| Formula | Symmetry | System | Functional | Remark | Result | lab value |
|---|---|---|---|---|---|---|
| Ti6PtAg | Pm-3 | - | r2SCAN meta-GGA | doubtful: the average over energy may be far from the value at the Fermi level itself, and can even change the other way | near-Fermi-level density of states (DOS, window half-width ≈ 0.2 eV) 1.068 states/eV per atom | - |
| NaScTe2 | R-3m | - | DFT-LDA | doubtful: it includes the strain energy of another functional's geometry | formation energy -1.18 eV per atom | - |
| Mg2AlGeP | P21/m | - | DFT (PBEsol) | - | atomic volume 19.8 Å³ per atom | - |
| NbS$_2$ | R$\bar{3}$m | -1.5% biaxial strain in the (0001) plane | r2SCAN+D3(BJ) | - | near-Fermi-level density of states (DOS, window half-width ≈ 0.2 eV) 0.556 states/eV per atom; mean Fermi speed 4.664 10⁵ m/s; strain energy per atom 5.353 meV/atom; ⟨σ$_∥$⟩ (tension positive) -2.985 GPa | - |
| As$_2$Se$_3$ | P$\bar{3}$m1 | - | HSE12s | - | computed direct band gap 0.896 eV | As2Se3 (phase not stated): smallest direct gap 2.0 eV (single crystal, 300 K, optical absorption) |
| GeSn9 | R3m | +3% biaxial strain in the (0001) plane | SevenNet-l3i5 (machine-learned potential) | - | atomic volume 35.8 Å³ per atom | - |
| AlY$_2$Si$_2$ | Immm | -0.5% biaxial strain in the (001) plane | HSE06 hybrid DFT | - | lowest zone-centre optic mode frequency (negative when imaginary) 153.2 cm-1 | - |
| Ga5Al2SbAs6 | R3m | +3% uniaxial strain along [11-20] | DFT (PBEsol) | - | average lateral strain -0.742 % | - |
| In$_3$AuCo | P3m1 | - | PBEsol+DMFT | - | largest long-lived d-shell local moment in the paramagnetic state 0.187 Bohr magnetons; max. d-shell μ$_{inst}$ 1.399 Bohr magnetons; quasiparticle mass renormalisation 1.336 | - |
| ZnSnTe$_2$ | R3m | at 1 GPa | HSE06 hybrid DFT | - | computed band-gap energy 0.44 eV | - |
| ZrCaSi$_2$O$_7$ | C2 | - | r2SCAN meta-GGA | - | ε$_∞$ (isotropic average) 3.171; mean long-wavelength refractive index 1.781 | refractive index 1.736 (gittinsite, at 589 nm) |
| ZnCdMg$_2$Te$_4$ | Amm2 | - | r2SCAN meta-GGA | - | formation energy -0.80 eV per atom | - |
| In$_5$GaAs$_2$Bi$_4$ | C2 | - | vdW-DF2 | - | near-Fermi-level density of states (DOS, window half-width ≈ 0.4 eV) 0.226 states/eV per atom | - |
| Pt$_2$VS$_6$ | C2/m | on the lattice of SnPt2S6 | r2SCAN+D3(BJ) | doubtful: the run may have ended in a false, metastable or unconverged electronic or spin state | lowest zone-centre optic mode frequency (negative when imaginary) -453.0 cm-1 | - |
| CoYH$_6$ | R$\bar{3}$m | - | r2SCAN meta-GGA | - | lowest zone-centre optic mode frequency (negative when imaginary) 90.37 cm-1 | - |
| TiTaCu2 | Pmmm | - | PET-OMAD-S (machine-learned potential) | - | bulk modulus K 149 GPa | - |
| K$_5$H$_4$F | R$\bar{3}$m | +2.4% shear strain between [0001] and [11-20] | SevenNet-0 (machine-learned potential) | without LO-TO splitting | highest optical phonon frequency at Γ 687 cm-1 | - |
| In$_6$TiHfSc$_4$ | I4/mmm | - | r2SCAN meta-GGA | without LO-TO splitting | highest optical phonon frequency at Γ 248 cm-1 | - |
| Bi$_2$Se$_2$IBr | Pm | - | r2SCAN+D4 | - | computed band-gap energy 1.57 eV | - |
| fcc Cu | - | +1.5% biaxial strain in the (110) plane | DFT (PBEsol) | - | electron-phonon coupling strength λ 0.125; mean free path l$_e$ of conduction electrons at room temperature 39.19 nm | unstrained Cu (Fm-3m): electron–phonon coupling constant 0.08 (femtosecond pump-probe reflectivity) |
| D019 SnTi$_3$ | - | - | DFT-LDA | - | near-Fermi-level density of states (DOS, window half-width ≈ 0.2 eV) 1.045 states/eV per atom | - |
| TeO2 | Fdd2 | - | HSE06 hybrid DFT | - | computed direct band gap 5.271 eV | TeO2 (alpha-TeO2 (paratellurite), P41212): smallest direct gap 3.79 eV (powder, diffuse reflectance spectroscopy) |
| AlMo | P4/nmm | - | PET-OMAD-S (machine-learned potential) | without LO-TO splitting | highest optical phonon frequency at Γ 357 cm-1 | - |
| Ba2Zn2SiSn | P-6m2 | - | r2SCAN meta-GGA | - | lowest zone-centre optic mode frequency (negative when imaginary) 61.72 cm-1 | - |